(100)-oriented Ca3Pt2Au surface (space group Cmmm), 9.8 Å slab | GGA-PBEsol | WF: 2.80 eV
BaCdPCl (space group R3m) | HSE06+D3(BJ) | calculated energy gap: 2.03 eV
CaPdRuGe2 (space group I-4m2), Cu_Pd center, 1 out of 5 | GGA-PBEsol | energy of substitution: 1.27 eV
Pb4Sn3S4Se3 (space group Cm), As_Se center (site 1 of 3), 1 out of 9 | LDA | calculated HOMO-LUMO gap: 0.000 eV
(010)-oriented Y3Co2Sn3 surface (space group C2/m), 10.8 Å slab | GGA-PBEsol | electronic density of states near the Fermi level (within about 0.2 eV): 0.922 states/eV per atom
Sr2MgAu4Ge3 (space group C222), Sn_Ge center (4-fold site), 1 out of 9 | MACE-MPA-0 (machine-learned potential) | energy of substitution: -0.31 eV
(100)-oriented Ba2IrO4 surface (space group I4/mmm), 8.0 Å slab | HSE03 | calculated energy gap: 0.00 eV; vs experiment: Ba2IrO4 (I4/mmm): band gap 0.11 eV (film, 295 K, optical absorption edge)
HfZrGe2As2 (space group P4mm), Hf_Zr[0] center, 24-atom supercell, elemental reference states | r2SCAN+rVV10 | ΔEf: 0.32 eV
ordered Ge0.6Si0.4 (space group Imm2), V_Ge[0] center (site 3 of 6), 30-atom simulation cell | GFN1-xTB (tight binding) | calculated HOMO-LUMO gap: 0.000 eV
WIr (space group P4/mmm) | GAM | volume per atom: 14.9 A^3/atom; vs experiment: WIr (Pmma): volume 14.78 Å³/atom (diffraction)
AsP (space group P2/m) | rVV10 | volume per atom: 21.7 A^3/atom
TaNb3Mn2In2 (space group I4/mmm) | r²SCAN | electronic density of states near the Fermi level (within about 0.4 eV): 0.655 states/eV per atom | mixing enthalpy with respect to P4/mmm Nb2MnIn and P4/mmm Ta2MnIn: -0.639 meV/atom
La2Rh3Zn (space group P63/mmc) | HSE06 (remark: doubtful: it includes the strain energy of another functional's geometry) | ΔEf: -0.79 eV/atom
(010)-oriented GaAl3P2Sb2 surface (space group Cm), 8.2 Å slab | HSE06 | ionization potential (IP): 5.62 eV
CuInS2 (space group R3m), (11-20) surface, 9.7 Å film | r2SCAN+D4 | calculated energy gap: 0.24 eV; vs experiment: bulk CuInS2 (I-42d): band gap 1.5 eV (optical absorption and thermoreflectance)
Mg4AgCu (space group I422), (100) surface, 13.0 Å film | GGA-PBEsol | WF: 3.50 eV
MgCdCuZn3O6 (space group P3) | GGA-PBEsol | net spin moment: 0.08 μ_B/atom
Po (space group R-3m) | N12-SX | electronic density of states near the Fermi level (within about 0.2 eV): 0.441 states/eV per atom | avg. Fermi velocity vF: 20.27 10⁵ m/s
HfPt2S2Se4 (space group P3m1) | rVV10 (remark: doubtful: the average over energy may be far from the value at the Fermi level itself, and can even change the other way) | electronic density of states near the Fermi level (within about 0.4 eV): 0.141 states/eV per atom
CaTl2PbBr6 (space group R3) | GGA-PBEsol | bulk modulus K: 22 GPa
(001)-oriented CaIn2Ir4Sn4 surface (space group I-42m), 4.8 Å slab | GGA-PBEsol | surface energy: 1.49 J/m2
Ag7In2Sn (space group Cm) | PET-OMat-S (machine-learned potential) | ΔEf: -0.03 eV/atom
(010)-oriented Sr2Zn3O5 surface (space group Immm), 4.2 Å slab | MACE-MPA-0 (machine-learned potential) | surface energy: 0.68 J/m2
ordered TiP0.5Sb0.5 (space group P6_3/mmc), Cd_Sb center, with 12.5% cadmium | LDA | electronic density of states near the Fermi level (within about 0.4 eV): 0.533 states/eV per atom
RhPoAt (space group C2/m), 2D sheet, 2 monolayers | r2SCAN+D3(BJ) | ⟨dNN⟩: 2.739 Å | thickness d from the bottommost to the topmost atom: 9.566 Å | mean interlayer spacing ⟨d⟩: 6.300 Å
CoPtCu (space group I4mm) | r²SCAN | net spin moment: 0.75 μ_B/atom
Zr3TaTe8 (space group R-3m) | HSE06+D3(BJ) | electronic density of states near the Fermi level (within about 0.4 eV): 0.335 states/eV per atom
BaAu2Sn (space group P63/mmc), In substituting for Sn, 1 in 8 | BEEF-vdW (remark: doubtful: it includes the strain energy of another functional's geometry) | energy of substitution: 0.15 eV
(110)-oriented TiCoAgAl surface (space group P4mm), 4.0 Å slab | HSE06 | calculated energy gap: 0.00 eV
anatase TiO2, Zn_Ti center, 1 out of 10 | r²SCAN | net spin magnetic moment per cell: 2 μB | maximum spin magnetic moment on a single atom: 0.149 μB
RuCo5Cu2 (space group P-6m2) | WC | electronic density of states near the Fermi level (within about 0.4 eV): 1.006 states/eV per atom | spin polarization near the Fermi level: -40.29 % | maximum spin magnetic moment on a single atom: 1.614 μB
Sr2TaNO3 (space group Cmcm) | mBEEF (remark: doubtful: it includes the strain energy of another functional's geometry) | ΔEf: -2.74 eV/atom